C4H9NO (P21/c): theory against experiment

Volume. Experiment gives 8.71 Å³/atom (150 K, diffraction). Calculations give 7.92 Å³/atom with r2SCAN+rVV10.